Computed values

[PBEsol] tetragonal ZrH2: mean atomic volume = 9 Å³/atom [experiment: volume 9.25 Å³/atom (diffraction)]
[r²SCAN] HfMoCN in P3m1: mean atomic volume = 11 Å³/atom